Calculated properties

We ran HSE06 hybrid DFT on La2Be2O5 (C2/c) and found that its electronic permittivity is 4.01, its refractive index is 2.00, its birefringence is 0.073, its reflectance below the gap is 0.111 and its electronic polarisability is 12.3 Å³ per formula unit. We ran r2SCAN+U and HSE06 on monoclinic CrCoY2O6 (P21/c) and found that its electronic permittivity is 5.05, its ionic permittivity is 9.98, its refractive index is 2.25, its birefringence is 0.038, its reflectance below the gap is 0.147 and its electronic polarisability is 14.6 Å³ per formula unit. We ran HSE06 hybrid DFT on In3VF6 (Pnnm) and found that its electronic permittivity is 4.93, its refractive index is 2.22, its birefringence is 0.949, its reflectance below the gap is 0.143 and its electronic polarisability is 24.7 Å³ per formula unit. We ran HSE06 hybrid DFT on monoclinic VHfSi2O7 (C2) and found that its electronic permittivity is 3.21, its refractive index is 1.79, its birefringence is 0.051, its reflectance below the gap is 0.080 and its electronic polarisability is 13.0 Å³ per formula unit. When rhombohedral AlZnAsSe (R3m) is calculated with HSE06 hybrid DFT, the electronic permittivity is 7.07, the refractive index is 2.66, the birefringence is 0.011, the reflectance below the gap is 0.206 and the electronic polarisability is 14.6 Å³ per formula unit. When Ba4Ir3NbO12 (R-3m) is calculated with r2SCAN meta-GGA, the electronic permittivity is 7.59, the ionic permittivity is 18.6, the refractive index is 2.75, the birefringence is 0.998, the reflectance below the gap is 0.218 and the electronic polarisability is 45.3 Å³ per formula unit. We ran HSE06 hybrid DFT on ThTe3 (P21/m) and found that its electronic permittivity is 9.09, its refractive index is 3.02, its birefringence is 0.964, its reflectance below the gap is 0.252 and its electronic polarisability is 24.9 Å³ per formula unit. When monoclinic Ta2Co2O7 (C2/m) is calculated with r2SCAN+U and HSE06 (remark: has imaginary modes), the electronic permittivity is 3.79, the refractive index is 1.95, the birefringence is 0.058, the reflectance below the gap is 0.103, the electronic polarisability is 17.0 Å³ per formula unit and the highest polar longitudinal frequency is 1022 cm-1. As measured, TiBaO3 (P4mm) has a refractive index of 2.39 (single crystal, wavelength not explicitly stated) and a size of the birefringence of 0.07 (single crystal). As measured, TiBaO3 (tetragonal perovskite, P4mm) has an electronic permittivity of 5.3 (single crystal, ellipsometry). When monoclinic TiBaO3 (P21/m) is calculated with HSE06 hybrid DFT, the electronic permittivity is 3.06, the refractive index is 1.75, the birefringence is 0.134, the reflectance below the gap is 0.074 and the electronic polarisability is 9.36 Å³ per formula unit. When rhombohedral perovskite GaLaO3 is calculated with r2SCAN meta-GGA, the electronic permittivity is 4.65, the ionic permittivity is 26.1, the refractive index is 2.16, the birefringence is 0.052, the reflectance below the gap is 0.134 and the electronic polarisability is 7.72 Å³ per formula unit. As measured, MnGeO3 (orthopyroxene (enstatite type), Pbca) has a refractive index of 1.826 (single crystal, at 589 nm, least principal value). When monoclinic MnGeO3 (C2/c) is calculated with r2SCAN+U and HSE06, the electronic permittivity is 3.54, the ionic permittivity is 6.36, the refractive index is 1.88, the birefringence is 0.045, the reflectance below the gap is 0.093 and the electronic polarisability is 6.52 Å³ per formula unit. When Sr6Ru3O14 (P3) is calculated with HSE06 hybrid DFT, the electronic permittivity is 3.85, the refractive index is 1.96, the birefringence is 0.016, the reflectance below the gap is 0.106 and the electronic polarisability is 41.5 Å³ per formula unit.